{"compound": "YScIn2N4", "space_group": "Pmm2, orthorhombic", "method": "SCAN", "remark": "doubtful: it includes the strain energy of another functional's geometry", "ΔEf [eV/atom]": -0.96}
{"compound": "MgBeO2", "space_group": "Cm, monoclinic", "method": "MACE-MPA-0 (machine-learned potential)", "atomic volume [Å3/atom]": 9.5}
{"compound": "Cd2SnO4", "space_group": "Pbam", "method": "DFT (PBEsol)", "atomic volume [Å3/atom]": 12.6, "observed": "volume 12.51 Å³/atom (diffraction)"}
{"compound": "CoPdSi2", "space_group": "P21", "system": "(100) surface, 13.9 Å film", "method": "DFT (PBE)", "mean nearest-neighbour (NN) spacing [angstrom]": 2.384, "slab thickness between the outermost nuclei [angstrom]": 12.38, "minimum interatomic distance [angstrom]": 2.301}
{"compound": "Ni2Zn2SbAs", "space_group": "P4mm, tetragonal", "system": "neutral Zn vacancy, 24-atom cell", "method": "DFT (PBEsol)", "mean outward relaxation of the nearest neighbours around the defect [angstrom]": -0.066, "largest host-atom relaxation distance [angstrom]": 0.222}
{"compound": "ordered Ga1.5Al0.5S3", "space_group": "Cm, monoclinic", "system": "neutral Ga vacancy (site 3 of 3), 30-atom cell", "method": "HSE03", "calculated maximum gap around the Fermi energy [eV]": 1.117, "calculated E_gap (HOMO-LUMO) [eV]": 0.410, "net spin magnetic moment per cell [Bohr magnetons]": 1, "largest on-site spin moment [Bohr magnetons]": 0.307}
{"compound": "Hf2ZrTiN4Br4", "space_group": "Fmm2, orthorhombic", "method": "MACE-MPA-0+D3(BJ) (machine-learned potential)", "B0 [GPa]": 44}
{"compound": "CrB-type vanadium monoboride", "system": "(001) surface, 4.5 Å film", "method": "r2SCAN meta-GGA", "WF [eV]": 4.17}
{"compound": "MnVO4", "space_group": "Cmmm", "method": "r2SCAN meta-GGA", "near-Fermi-level density of states (DOS, window half-width ≈ 0.2 eV) [states/eV per atom]": 0.250, "electron spin polarization in an energy window around EF [%]": 98.36, "largest on-site spin moment [Bohr magnetons]": 2.639}
{"compound": "GaP (gallium monophosphide)", "system": "(110) surface, 7.7 Å film", "method": "LAK", "electron affinity [eV]": 3.99, "observed": "electron affinity 3.74 eV ((110) face, photoemission ionisation energy less the band gap)"}
{"compound": "HfZrS4", "space_group": "P-3m1", "system": "neutral S vacancy (next to 3 Hf), under +1.5% of biaxial strain in the (0001) plane, 24-atom cell", "method": "PBE+D3(BJ)", "remark": "doubtful: the moment doesn't fit the electron count, so bands are partly filled on this k-mesh", "net spin magnetic moment per cell [Bohr magnetons]": 1.091, "largest on-site spin moment [Bohr magnetons]": 0.152}
{"compound": "FeB-type LaSi", "space_group": "Pnma", "system": "(010) surface, 5.9 Å film", "method": "PBE+D3(BJ)", "remark": "doubtful: it includes the strain energy of another functional's geometry", "surface energy per unit area [J/m²]": 1.23}
{"compound": "PbGe11", "space_group": "P3m1, trigonal", "method": "TPSS", "remark": "doubtful", "near-Fermi-level density of states (DOS, window half-width ≈ 0.4 eV) [states/eV per atom]": 0.107}
{"compound": "NiAg", "space_group": "R-3m, rhombohedral", "system": "(10-10) surface, 5.4 Å film", "method": "DFT-LDA", "remark": "doubtful", "near-Fermi-level density of states (DOS, window half-width ≈ 0.2 eV) [states/eV per atom]": 1.403}
{"compound": "Zr2N2ClBr", "system": "Bi substituting for Zr (site 1 of 2) in a sheet, 1 in 8", "method": "PW91", "remark": "doubtful: the moment doesn't fit the electron count, so bands are partly filled on this k-mesh", "calculated maximum gap around the Fermi energy [eV]": 1.807, "calculated E_gap (HOMO-LUMO) [eV]": 0.000}
{"compound": "Li2TaNbO6", "space_group": "C2, monoclinic", "method": "DFT (PBE)", "remark": "doubtful: the cell and its end members may not have kept one structure", "ΔH_mix relative to LiNbO3 (C2/m) and LiTaO3 (C2/m) [meV per atom]": 0.854}
{"compound": "cubic antiperovskite Na3OCl", "system": "neutral Na vacancy, 35-atom cell, from the pure elements", "method": "BLYP", "remark": "doubtful: it includes the strain energy of another functional's geometry", "formation enthalpy [eV]": 2.35}
{"compound": "SbAs (antimony arsenide)", "system": "(11-20) slab, about 10 Å thick, with Sn for the outermost Sb", "method": "DFT-LDA", "WF [eV]": 4.78}
{"compound": "CsRbKCrF6", "space_group": "F-43m", "method": "PBEsol+U", "largest on-site spin moment [Bohr magnetons]": 2.468, "G_VRH [GPa]": 9.52, "Young's modulus (Voigt–Reuss–Hill average) [GPa]": 26.53, "largest normal-mode wavenumber at the simulation cell's Brillouin-zone center [1/cm]": 535.6, "Poisson's ratio (Hill)": 0.393, "longitudinal sound velocity vl (polycrystalline) [km/s]": 3.657}
{"compound": "SrCa2F6", "space_group": "Immm, orthorhombic", "system": "(110) surface, 9.8 Å film", "method": "DFT (PBE)", "ionisation energy [eV]": 7.85}
{"compound": "Ru3Pt5", "space_group": "C2/m, monoclinic", "system": "neutral Ru vacancy (next to 5 Pt and 7 Ru), 24-atom cell, Ru-rich", "method": "DFT (PBEsol)", "formation enthalpy [eV]": 1.98}
{"compound": "MnZnS2", "space_group": "Cm, monoclinic", "system": "Al atom occupying a Zn lattice site, 1 in 8", "method": "r2SCAN meta-GGA", "remark": "doubtful", "net spin magnetic moment per cell [Bohr magnetons]": 0.187, "largest on-site spin moment [Bohr magnetons]": 4.045}
{"compound": "InAl2N2P", "space_group": "P3m1, trigonal", "system": "neutral P vacancy, 24-atom cell", "method": "DFT-LDA", "near-Fermi-level density of states (DOS, window half-width ≈ 0.4 eV) [states/eV per atom]": 0.127}
{"compound": "ordered Rb0.5K0.5H", "space_group": "R-3m, rhombohedral", "system": "(11-20) surface, 6.2 Å film", "method": "PBE+D3(BJ)", "calculated minimum vertical band gap [eV]": 2.337}
{"compound": "Lu2Pd2In", "space_group": "P4/mbm, tetragonal", "method": "r2SCAN meta-GGA", "remark": "doubtful: the k-mesh, or the interpolation on it, may be too coarse", "near-Fermi-level density of states (DOS, window half-width ≈ 0.2 eV) [states/eV per atom]": 0.521}
{"compound": "HfZrGe2S2", "space_group": "P4mm", "system": "neutral Hf vacancy, 24-atom cell, from the pure elements", "method": "DFT (PBE)", "formation enthalpy [eV]": 2.97}
{"compound": "MnP-type NiSi", "space_group": "Pnma", "system": "(001) surface, 8.4 Å film", "method": "DFT (PBE)", "WF [eV]": 4.45, "observed": "NiSi (Pnma): work function 4.84 eV"}
{"compound": "ZnCl2 (zinc(II) chloride)", "space_group": "I-42d, tetragonal", "system": "(110) surface, 9.7 Å film", "method": "PBE+D3", "ionisation energy [eV]": 7.64}
{"compound": "SiC (carborundum)", "space_group": "I-4m2, tetragonal", "system": "Bi atom occupying a Si lattice site, under +0.5% of biaxial strain in the (001) plane, 1 in 16", "method": "optB88-vdW", "remark": "doubtful: it includes the strain energy of another functional's geometry", "substitution energy [eV]": 6.06}
{"compound": "LiOH", "space_group": "P4/nmm", "system": "Mn substituting for Li, 1 in 16", "method": "vdW-DF-cx", "calculated E_gap (HOMO-LUMO) [eV]": 0.278}
{"compound": "Mg2SnS3", "space_group": "P-3m1, trigonal", "system": "(10-10) surface, 9.8 Å film", "method": "DFT (PBEsol)", "electron affinity [eV]": 3.36}
{"compound": "3R-molybdenum(IV) selenide", "system": "2D form, 5 layers", "method": "PBE+D3(BJ)", "remark": "doubtful", "ionisation energy [eV]": 4.69}